First-principles data

Formula; Symmetry; System; Functional; Remark; Result; expt.
PbSi₅C₆; Pmm2; -; WC; -; atomic volume 11.4 Å3/atom; -
Mg₂NiPd; Fm3̄m; on the lattice of Mg2NiCu; LDA (VWN); -; "density of states within about 0.2 eV of the Fermi energy 0.511 states/eV per atom; average electron speed at the Fermi level 5.856 10⁵ m/s; maximum local spin moment 0.000 μ_B"; -
AlGa₂PAs₂; I4̄m2; -; r2SCAN meta-GGA; -; calculated minimum direct band gap 1.831 eV; -
Ca₂NI; P6₃/mmc; +3% biaxial strain in the (10-10) plane; DFT-LDA; -; "one-third of the trace of the high-frequency dielectric tensor 5.707; n_∞ (orientational average) 2.389"; -
CaCu₂GaGe; I4mm; -; r2SCAN+D3(BJ); -; atomic volume 17.0 Å3/atom; -
AlInWO₆; P312; -1% biaxial strain in the (10-10) plane; DFT (PBEsol); -; atomic volume 10.4 Å3/atom; -
CuNb₂S₅O; P1; +4.5% uniaxial strain along [010], other dimensions held; PET-OMAD-S (machine-learned potential); -; "strain energy 10.19 meV atom⁻¹; σ (uniaxial, tension positive) 3.533 GPa"; -
Ba₂CrTaO₆; Fm3̄m; -; DFT (PBEsol); not the ground state; total magnetic moment per atom 0.30 μ_B/atom; -
Fe₇Ga; I4/mmm; -; r2SCAN meta-GGA; -; softest optical mode frequency at q = 0 (negative if unstable) 148.1 cm⁻¹; -
LiAuO2; Cmcm; -; r2SCAN meta-GGA; -; heat of formation -0.84 eV per atom; -
α-quartz SiO2; P3221; +1% biaxial strain in the (0001) plane; DFT-LDA; -; calculated minimum direct band gap 6.005 eV; unstrained SiO2 (P42/mnm): optical gap = 8.75 eV (single crystal, 290 K, optical absorption threshold)
RbMgAs₃O₆; R3; -; MACE-MPA-0 (machine-learned potential); -; softest optical mode frequency at q = 0 (negative if unstable) 48.96 cm⁻¹; -
CoNiCuSn₂; P3m1; -; HSE12s+SOC; doubtful: the cell isn't fully relaxed; density of states within about 0.2 eV of the Fermi energy 0.299 states/eV per atom; -
Ba₅Ca₃Cd₂; P1; -; HSE06 hybrid DFT; -; heat of formation -0.10 eV per atom; -
RbGaBr₂Cl; P1̄; -; PET-OMat-S (machine-learned potential); -; "polycrystalline shear wave velocity 0.815 km/s; Debye temperature derived from elastic moduli 80.49 K"; -
Mg₃Y₃CuSi₂; P6̄2m; -; DFT-LDA; -; density of states within about 0.2 eV of the Fermi energy 0.320 states/eV per atom; -
Y₂CS; P6₃/mmc; -; DFT (PBEsol); -; atomic volume 18.6 Å3/atom; -
TiGa; Amm2; -; WC; -; density of states within about 0.2 eV of the Fermi energy 0.972 states/eV per atom; -
Y₃Zr₂TiN₆; C2/m; -; WC; doubtful: it includes the strain energy of another functional's geometry; energy relative to the composition-weighted average of YTiN₂ and YZrN₂ in their R3̄m forms 14.36 meV atom⁻¹; -
GeSi₃C₄; P4̄m2; +1.5% uniaxial strain along [001]; r2SCAN meta-GGA; -; atomic volume 10.8 Å3/atom; -
CaCoRuGe2; I-4m2; -; GAM; -; density of states within about 0.2 eV of the Fermi energy 0.596 states/eV per atom; -
Cs₂HgIBr₃; Immm; -; DFT-LDA; -; B_0 21 GPa; -
CsBiS₂; R3m; -; r2SCAN meta-GGA; without LO-TO splitting; highest optical phonon frequency at Γ 252 cm⁻¹; -
Ca₂InSn; P4/mmm; -; HSE06 hybrid DFT; -; "density of states within about 0.2 eV of the Fermi energy 0.310 states/eV per atom; G_Hill 28.77 GPa; VRH-averaged elastic modulus E 68.97 GPa; C11 67.03 GPa; C12 10.03 GPa; C13 29.02 GPa"; -
B3 BeTe; -; -0.75% uniaxial strain along [110]; PET-OMat-S (machine-learned potential); -; "strain energy 0.473 meV atom⁻¹; σ (uniaxial, tension positive) -0.831 GPa"; -
Mg2AlSi; Amm2; on the lattice of Mg2GaSi; DFT (PBEsol); -; "electron-phonon interaction constant lambda 0.368; electron mean free path at room temperature 14.27 nm"; -
MgZnO₂; P3m1; +2% biaxial strain in the (0001) plane; DFT-LDA; -; calculated minimum direct band gap 1.604 eV; MgZnO2 (alloy, P63mc): band gap = 4.5 eV (film)
GaAl3N4; R3m; -; DFT (PBEsol); doubtful; c-axis κ_lat at room temperature 57.35 W/m-K; -
IrBiTe; Pca2₁; -; BEEF-vdW; -; calculated energy band gap 0.29 eV; -
RbTaOIBr₃; P1; -; HSE06+D3(BJ); -; B_0 18 GPa; -
ZnSe; -; +1% uniaxial strain along [110]; SCAN; -; atomic volume 22.5 Å3/atom; unstrained ZnSe (F-43m): volume = 22.76 Å³/atom (diffraction)
Mg4OTe3; R3m; -; DFT (PBEsol); -; heat of formation -0.97 eV per atom; -